With DFT (PBE), we obtain for Cu3Zn3P4 [P-43m] a formation energy of 0.0 eV atom⁻¹.

Calculations on SnCSiO6 [P2] with MACE-MPA-0 (machine-learned potential) yield a formation energy of -1.8 eV atom⁻¹.

With DFT (PBE), we obtain for YMnFe2Al9 [C2/m] a formation energy of -0.4 eV atom⁻¹.

With DFT (PBE), we obtain for InAl5P2As4 [Pmm2] (remark: doubtful: it includes the strain energy of another functional's geometry) a formation energy of -0.5 eV atom⁻¹.

Calculations on LuPb2AsSe6 [P4/mmm] with SevenNet-0 (machine-learned potential) yield a formation energy of -0.4 eV atom⁻¹.

With PET-OMat-S (machine-learned potential), we obtain for Fe2CoPdNi4 [Pmmm] a formation energy of 0.0 eV atom⁻¹.

With DFT (PBEsol), we obtain for ZrTiC2 [Pmmn] a formation energy of -0.7 eV atom⁻¹.

Calculations on LiBiO2 [I41/amd] with DFT (PBE) yield a formation energy of -1.3 eV atom⁻¹.

Calculations on In6P5As [C222] with PET-OMAD-S (machine-learned potential) yield a formation energy of -0.2 eV atom⁻¹.

Calculations on TiSiO4 [P21] with DFT (r2SCAN) yield a formation energy of -3.1 eV atom⁻¹.

Calculations on Nb2CN [Imma] with PET-OMAD-S (machine-learned potential) yield a formation energy of -1.0 eV atom⁻¹.

With r²SCAN+rVV10, we obtain for ilmenite-type SnTiO3 (remark: doubtful: it includes the strain energy of another functional's geometry) a formation energy of -2.6 eV atom⁻¹.

With PET-MAD-S 1.6 (machine-learned potential), we obtain for SrPd [Cmcm] a formation energy of -0.6 eV atom⁻¹.

Calculations on ReNBr [P-6m2] with rVV10 yield a formation energy of 0.5 eV atom⁻¹.

Calculations on In7AlAs6Sb2 [Pm] with DFT (r2SCAN) yield a formation energy of -0.3 eV atom⁻¹.

Calculations on Gd4IrGa12 [Im-3m] with PBE+U yield a formation energy of -0.6 eV atom⁻¹.

With r²SCAN+rVV10, we obtain for BiGaSb2Te6 [R3m] (remark: doubtful: it includes the strain energy of another functional's geometry) a formation energy of -0.2 eV atom⁻¹.

With DFT (r2SCAN), we obtain for PbSiGe2 [P-4m2] a formation energy of 0.2 eV atom⁻¹.

With DFT (r2SCAN), we obtain for NaSb [P63/mmc] a formation energy of 0.3 eV atom⁻¹. When NaSb (P21/c) is measured, the formation enthalpy is -0.3252 eV/atom (298.15 K, National Bureau of Standards selected value).

Calculations on TaW3Ge2Si6 [Cm] with DFT (r2SCAN) (remark: doubtful: it includes the strain energy of another functional's geometry) yield a formation energy of -0.2 eV atom⁻¹.

Calculations on B19 WIr [Pmma] with DFT (PBE) yield a formation energy of -0.3 eV atom⁻¹.

Calculations on TiNbSi2 [P4/mmm] with DFT (LDA) yield a formation energy of -0.4 eV atom⁻¹.

Calculations on ZrTiO4 [P21] with MACE-MPA-0 (machine-learned potential) yield a formation energy of -3.3 eV atom⁻¹. Experiment gives ZrTiO4 (Pbcn) a formation enthalpy of -2024.1 kJ/mol (298 K).

With TPSS, we obtain for LiGaO2 [I41/amd] a formation energy of -2.0 eV atom⁻¹.